First-principles data

formula & space group & system & method & result & measured \\
\hline
orthorhombic TaWMo & Fmm2 & - & DFT-r2SCAN & formation energy from the elements -0.08 eV/atom & - \\
monoclinic yttrium niobate (YNbO4) & P2/c & - & DFT-HSE06 & calculated band-gap energy 5.06 eV & YNbO4 (C2/c): band gap 4.4 eV (transmittance) \\
hexagonal Cu72TlSi23 & P-6m2 & no spin & DFT-r2SCAN & cell volume per atom 11.8 Å³/atom & - \\
Sr2OI2 & Ibam & - & DFT-r2SCAN & compression modulus 27 GPa & - \\
monoclinic RbTlSe3 & P2_1/c & - & DFT-r2SCAN & cell volume per atom 36.6 Å³/atom & - \\
monoclinic NaTaN2 & P2/c & - & DFT-HSE06 & calculated band-gap energy 2.33 eV & - \\
rhombohedral Co4GaGe3 & R3 & - & DFT-PBEsol & maximum atomic magnetic moment μ_max 0.27 μ_B; magnetization 0.12 T; absolute value of the spin polarization at E_F 70 %; energy of the lowest non-ferromagnetic order relative to the ferromagnetic state 4 meV per magnetic atom & - \\
orthorhombic NbIrTe5 & Cmcm & - & r²SCAN+rVV10 & sliding energy barrier 3.34 meV/Å^2; barrier height for layer gliding (at the higher-barrier gap where there are two) 3.34 meV/Å^2 & - \\
orthorhombic CuGePS & Pca2_1 & - & the study of doping limits (r²SCAN, against HSE06's band edges) & p-type Fermi level limit above E_v -0.52 eV; n-type doping limit below the conduction band minimum 0.15 eV & - \\
monoclinic Ag2CdSiTeS3 & Cm & Si_{S} & r²SCAN, against HSE06's band edges & E_A − E_V 1.50 eV; deepest defect level measured from the nearest band edge 0.00 eV & - \\
tetragonal Ca16Al24Cr3MoO64 & I-4 & - & DFT-r2SCAN & formation energy from the elements -3.14 eV/atom & - \\
NaAs & P212121 & - & DFT-HSE06 & calculated E_g (direct) 1.19 eV; calculated fundamental gap including spin–orbit effects 1.12 eV & - \\